{"formula": "SrNd2Co2ThO8", "sg": "P4/mmm", "xc": "hybrid DFT (HSE06)", "remark": "4f levels left out", "calculated bandgap energy [eV]": 2.9}
{"formula": "F3K3NbO3Tl", "sg": "P4mm", "xc": "DD-r²SCANH with spin-orbit coupling", "calculated bandgap energy [eV]": 4.5}
{"formula": "As2Sr5Te2", "sg": "Cmcm", "xc": "r²SCAN+rVV10", "calculated bandgap energy [eV]": 1.4}
{"formula": "rubidium scandium oxide RbScO2", "sg": "P6_3/mmc", "xc": "G0W0 with spin-orbit coupling", "calculated bandgap energy [eV]": 6.0}
{"formula": "ordered In0.5Al0.5Se", "sg": "C2/c", "xc": "r²SCAN+rVV10", "calculated bandgap energy [eV]": 0.4}
{"formula": "Na2MoO4", "sg": "Fd-3m", "xc": "DFT (r2SCAN)", "calculated bandgap energy [eV]": 4.9, "experiment": "optical gap 4.57 eV (absorption edge from [F(R)hv]^2 plot, UV-Vis diffuse reflectance)"}
{"formula": "BPS4 (boron thiophosphate)", "sg": "I-4", "xc": "hybrid DFT (HSE06)", "calculated bandgap energy [eV]": 3.4, "experiment": "BPS4 (alloy, Ibam): band gap 3.3 eV (UV-vis-NIR spectroscopy)"}
{"formula": "ordered Mg1.25Cd0.75HfO4", "sg": "C2", "xc": "hybrid DFT (HSE06)", "calculated bandgap energy [eV]": 4.8}